| formula | space group | system | functional | remark | result | expt. |
|---|---|---|---|---|---|---|
| WV2 | Fd-3m | - | hybrid DFT (HSE06) | without LO-TO splitting | highest zone-center phonon 467 cm⁻¹ | - |
| Be-Ir-In compound Be4IrIn | F-43m | - | MS-B86bl | - | volume 11 Å³ per atom | - |
| Ag3TeO4F | P-43m | - | HISS | - | computed band gap 2.4 eV | - |
| Ga5PAsSb3 | R3m | - | PBE0 | - | volume 26 Å³ per atom | - |
| W-Zn-Ga compound WZn2Ga | P4/mmm | - | DFT-PBEsol | - | lowest optical phonon at the zone centre (negative if imaginary) 128.3 cm⁻¹ | - |
| Na3VS3Se | R3m | on the lattice of Ag3VS3Se | DFT-PBEsol | without LO-TO splitting | highest zone-center phonon 492 cm⁻¹ | - |
| CaReF6 (calcium rhenium fluoride) | R-3 | - | DFT (r2SCAN) | - | largest spin moment on one atom 1.783 μB | - |
| RbK4AuP2 (rubidium potassium gold phosphide) | R-3m | - | DFT-PBEsol | doubtful | hole mass (harmonic mean over directions) 1.535 m_e | - |
| Zr2CO | R-3m | - | DFT (LDA) | - | volume 12 Å³ per atom | - |
| zinc indium selenide (ZnIn2Se4) | R3m | - | vdW-DF-cx | - | volume 26 Å³ per atom | ZnIn2Se4 (I-4): volume = 26.60 Å³/atom (diffraction) |
| bismuth sulphide (Bi2S3) | C2/c | - | rVV10 | - | highest zone-centre vibration of the computed cell 278.6 cm⁻¹ | - |
| Cs2SeF4Cl2 | I4/m | - | DFT-PBEsol | - | hole mass (harmonic mean over directions) 3.403 m_e; elastic constant C44 2.77 GPa; Poisson's ratio (Hill average) 0.042; longitudinal speed of sound in a polycrystal 1.590 km/s; transverse speed of sound in a polycrystal 1.099 km/s | - |